Computed values

rhombohedral BaCaO₆Ti₂ in R3m by r2SCAN → E<sub>form</sub> -3.39 eV per atom
ZrScF<sub>7</sub> in No. 18 by r2SCAN → E<sub>form</sub> -4.12 eV per atom
FeCeGe<sub>3</sub> in No. 107 by r2SCAN → E<sub>form</sub> -0.42 eV per atom
AlGaSe<sub>2</sub> in No. 164 by HSE06+D3 → E<sub>form</sub> -0.73 eV per atom
monoclinic KClO<sub>3</sub> by r2SCAN+rVV10 → E<sub>form</sub> -0.87 eV per atom; vs experiment: formation enthalpy -397.7 kJ/mol (298.15 K, National Bureau of Standards evaluation of thermochemical measurements)
Mg<sub>3</sub>Bi<sub>2</sub>Cl<sub>12</sub> in No. 149 by r2SCAN+rVV10 → E<sub>form</sub> -1.73 eV per atom
Ga<sub>2</sub>MgBaC<sub>6</sub> in No. 183 by r2SCAN → E<sub>form</sub> -0.14 eV per atom
KMgSb in P4/nmm by r2SCAN+rVV10 → E<sub>form</sub> -0.74 eV per atom
2H-SnS2 in P-3m1 by r2SCAN+rVV10 → E<sub>form</sub> -0.52 eV per atom; vs experiment: formation enthalpy -167 kJ/mol (298 K)
PaAl4 in Cmcm by r2SCAN → E<sub>form</sub> -0.15 eV per atom
Cr<sub>2</sub>CuO<sub>7</sub> in No. 15 by r2SCAN+U → E<sub>form</sub> -1.43 eV per atom
LiClO3 in R-3 by optB86b-vdW → E<sub>form</sub> -0.77 eV per atom; vs experiment: LiClO3 (phase not stated): formation enthalpy -369 kJ/mol (298 K)
Be<sub>2</sub>Ni<sub>2</sub>La in No. 139 by r2SCAN → E<sub>form</sub> -0.16 eV per atom
ThAcB<sub>2</sub>C<sub>2</sub> in No. 12 by r2SCAN → E<sub>form</sub> -0.44 eV per atom
defect chalcopyrite Al<sub>2</sub>HgSe<sub>4</sub> in No. 82 by r2SCAN+rVV10 → E<sub>form</sub> -0.81 eV per atom
La<sub>6</sub>Ba<sub>2</sub>Te<sub>7</sub> in No. 225 by r2SCAN+rVV10 → E<sub>form</sub> -1.67 eV per atom
KInClF3 in Cmcm by r2SCAN+rVV10 → E<sub>form</sub> -2.61 eV per atom
NbIr2 in Immm by r2SCAN → E<sub>form</sub> -0.44 eV per atom
B2 HfIr in Pm-3m by PBE → E<sub>form</sub> -0.85 eV per atom; vs experiment: HfIr (phase not stated): formation enthalpy -196.1 kJ/mol (crystal structure not reported)
ThCr2Si2-type Co<sub>2</sub>SrSi<sub>2</sub> by r2SCAN → E<sub>form</sub> -0.46 eV per atom
NbFeBa<sub>2</sub>O<sub>6</sub> in No. 225 by r2SCAN → E<sub>form</sub> -2.85 eV per atom
MgMoO<sub>4</sub>·H<sub>2</sub>O in No. 15 by r2SCAN → E<sub>form</sub> -2.01 eV per atom
Cu<sub>5</sub>KS<sub>3</sub> in No. 39 by r2SCAN → E<sub>form</sub> -0.41 eV per atom
SrCs<sub>3</sub>H<sub>5</sub> in No. 123 by r2SCAN → E<sub>form</sub> -0.38 eV per atom
AlPtCa in No. 62 by r2SCAN → E<sub>form</sub> -1.03 eV per atom
HfTlSe<sub>2</sub> in No. 164 by r2SCAN+rVV10 → E<sub>form</sub> -1.16 eV per atom
CdZnSeS in P3m1 by r2SCAN+rVV10 → E<sub>form</sub> -0.81 eV per atom
AcBaNa<sub>3</sub>O<sub>4</sub> in No. 1 by r2SCAN → E<sub>form</sub> -2.27 eV per atom
LaLiS<sub>2</sub> in No. 166 by r2SCAN+rVV10 → E<sub>form</sub> -1.95 eV per atom
Re<sub>3</sub>Mo<sub>9</sub>Hf<sub>4</sub>Y<sub>2</sub> in No. 164 by PBE → E<sub>form</sub> -0.14 eV per atom
ScAlCO in P63mc by r2SCANh → E<sub>form</sub> -1.96 eV per atom
LaP<sub>2</sub> in No. 14 by r2SCAN+rVV10 → E<sub>form</sub> -1.28 eV per atom